LiFe6P4 in P-6m2 was studied in LDA (remark: doubtful: it relaxed to a cell whose proportions differ from the given one's by over 8%), where its atomic volume equals 11 Å³/atom.
InPbTe2 in P4/mmm was studied in revPBE+D3(BJ), where its heat of formation equals -0.3 eV/atom.
Ta3NbC4 in C2/m (+0.5% uniaxial strain along [001]) was studied in r²SCAN, where its DOS near EF (about ±0.2 eV) equals 0.322 states/eV per atom, its E_strain equals 0.421 meV per atom and its applied uniaxial stress (σ > 0 for tension) equals 2.488 GPa.
In experiments on unstrained GdN (Fm-3m), the saturation moment per atom is 3.5 μB. Within HSE06, GdN in Fm-3m (+1% biaxial strain in the (110) plane) is found to have a net spin moment of 3.5 μB/atom.
Within LAK, a 2D sheet of GeBi₂STe₃ (uniaxial strain εyy = +1.5%, y in-plane and ⊥ shortest lattice vector) (remark: doubtful) is found to have an electron affinity χ of 4.7 eV.
Zn5Se2Te3 in R3m (-3.6% biaxial strain in the (0001) plane) was studied in GGA-PBEsol, where its lattice strain perpendicular to the (0001) planes equals 2.408 %.
IrRu₂Co in P6̄m2 was studied in MACE-MPA-0 (machine-learned potential), where its atomic volume equals 13 Å³/atom.
Within GGA-PBE, Sc₂PbZrO₆ in Pmn2₁ ([100] axis strained uniaxially by +4.5%) is found to have an atomic volume of 13 Å³/atom.
Cd3S2Te in P3m1 was studied in HSE06, where its computed minimum direct band gap equals 0.569 eV.
Within LDA, Co₅PdNi₄ in P3m1 (remark: doubtful: it includes the strain energy of another functional's geometry) is found to have a heat of formation of 0.1 eV/atom.
Cd₃PBi in Cmme was studied in RPBE, where its atomic volume equals 28 Å³/atom.
AlGa₃O₆ in Cm was studied in GGA-PBEsol, where its atomic volume equals 10 Å³/atom.
In₂PAs in P4̄m2 (+0.5% biaxial strain parallel to (001)) was studied in SCAN, where its computed minimum direct band gap equals 0.428 eV.
Within GGA-PBEsol, PtCoNiSi₆ in P3m1 is found to have a crystal density of 6.456 g/cc, an average nearest-neighbor distance of 2.311 Å, a cell length a of 3.850 Å, a lattice parameter c of 9.641 Å and an average distance from the Pt site to its 8 nearest neighbors of 2.466 Å.
Within WC, InAl3P4 in R3m (-0.75% biaxial strain in the (10-10) plane) is found to have an atomic volume of 22 Å³/atom.
Within vdW-DF, Hf2ZrVO8 in Cmmm (-1.2% biaxial strain in the (001) plane) is found to have a net spin moment of 0.1 μB/atom.
Within GGA-PBE, ZrNiGe₂ in Immm is found to have a heat of formation of -0.3 eV/atom.
CuBeN in P2₁/c was studied in PET-MAD-S 1.6 (machine-learned potential), where its G_VRH equals 47.91 GPa, its VRH Young's modulus equals 129.4 GPa, its Poisson's ratio νH in the Hill approximation equals 0.351, its longitudinal sound speed in the polycrystalline material equals 6.581 km/s, its aggregate shear-wave velocity VS equals 3.154 km/s and its Debye temperature from elastic constants equals 490.9 K.
When SrMnO3 (C2221) is measured, the ordered moment is 2.27 μB (4-layer polytype, for Mn, neutron powder diffraction). low-temperature 4H-strontium manganite was studied in LAK (remark: not the ground state), where its largest on-site spin moment equals 2.842 μB.
Within GGA-PBE, Ba₂ZrTiO₆ in P4/mmm (+3% biaxial strain parallel to (110)) is found to have a cell length a of 5.860 Å, a lattice parameter c of 4.274 Å, a crystal density of 5.774 g/cc, an average nearest-neighbor distance of 2.223 Å, a d_min(Ba–first shell) of 2.930 Å and a longest Ba–X distance (X = first-shell neighbor) of 3.011 Å.
B2 AlRh in Pm3̄m was studied in PET-OMat-S (machine-learned potential), where its longitudinal sound speed in the polycrystalline material equals 6.260 km/s, its aggregate shear-wave velocity VS equals 3.404 km/s and its Debye temperature from elastic constants equals 474.7 K.
HfNbN2 in P3m1 was studied in GGA-PBE (remark: doubtful), where its average distance from the Hf site to its 4 nearest neighbors equals 2.087 Å.
Within MACE-MPA-0 (machine-learned potential), InBiO₂ in P4mm (remark: without LO-TO splitting) is found to have a maximum zone-center phonon frequency (no LO-TO splitting) of 374 cm⁻¹.
Within GGA-PBEsol, PVO₄ in I4₁/a (remark: doubtful; without LO-TO splitting) is found to have a maximum zone-center phonon frequency (no LO-TO splitting) of 904 cm⁻¹.